According to r2SCAN+U, Cs3Cu5O4 (space group C2/m) has an atomic volume of 24.9 A^3/atom. Experiment gives Cs3Cu5O4 (P21/c) a volume of 23.04 Å³/atom (diffraction).

At the HSE06 level, K3In3Si20 (space group Pm-3n) shows a calculated band gap of 1.13 eV.